DFT results

HSE06 predicts that SnHfO4 [P2/c] (temperature: 300) has a lattice thermal conductivity along c at 300 K by the Boltzmann equation in HSE06 of 18.52 W/(m K).

HSE06 predicts that NiCo2Zr2YSb3 [P3m1] (temperature: 300) has a lattice thermal conductivity along c at 300 K by the Boltzmann equation in HSE06 of 11.61 W/(m K).

HSE06 gives wurtzite-derived Mg2PN3 (temperature: 300, grain: 20) a lattice thermal conductivity along c at 300 K by the Boltzmann equation in HSE06 of 33.24 W/(m K).

HSE06 gives Sn3CuPt3Hf3CaSb [R3m] (temperature: 300) a lattice thermal conductivity along c at 300 K by the Boltzmann equation in HSE06 of 2.75 W/(m K).

When Mg3Sb2 (P-3m1) is measured, the thermal conductivity is 2.08 W/(m K) (295 K). HSE06 gives trigonal magnesium antimonide (temperature: 300) a lattice thermal conductivity along c at 300 K by the Boltzmann equation in HSE06 of 1.42 W/(m K).

HSE06 predicts that Zn4H2SCl4 [I-4] (temperature: 300) has a lattice thermal conductivity along c at 300 K by the Boltzmann equation in HSE06 of 0.40 W/(m K).

HSE06 gives NaAlSi3As2 [R3m] (temperature: 300) a lattice thermal conductivity along c at 300 K by the Boltzmann equation in HSE06 of 1.77 W/(m K).

HSE06 predicts that Zn2MgO3 [P63mc] (temperature: 300) has a lattice thermal conductivity along c at 300 K by the Boltzmann equation in HSE06 of 28.70 W/(m K).

HSE06 predicts that HfAl4C4 [R-3m] (temperature: 300) has a lattice thermal conductivity along c at 300 K by the Boltzmann equation in HSE06 of 9.74 W/(m K).

HSE06 predicts that AlLiGe2Si5As2 [P3m1] (temperature: 300) has a lattice thermal conductivity along c at 300 K by the Boltzmann equation in HSE06 of 3.57 W/(m K).

HSE06 gives Ga3ZnKP4 [P3m1] (temperature: 300) a lattice thermal conductivity along c at 300 K by the Boltzmann equation in HSE06 of 2.47 W/(m K).

HSE06 predicts that Hf2YK2O2N3 [R-3m] (temperature: 300) has a lattice thermal conductivity along c at 300 K by the Boltzmann equation in HSE06 of 2.48 W/(m K).

HSE06 gives V4Hf3O16 [P-1] (temperature: 300) a lattice thermal conductivity along c at 300 K by the Boltzmann equation in HSE06 of 2.03 W/(m K).

HSE06 predicts that MgAl4SiP6 [C222] (temperature: 300) has a lattice thermal conductivity along c at 300 K by the Boltzmann equation in HSE06 of 51.74 W/(m K).

HSE06 predicts that Cs7Cu7O16 [C2/m] (temperature: 300) has a lattice thermal conductivity along c at 300 K by the Boltzmann equation in HSE06 of 0.53 W/(m K).

HSE06 gives Zn2SiS2 [R3m] (temperature: 300) a lattice thermal conductivity along c at 300 K by the Boltzmann equation in HSE06 of 18.46 W/(m K).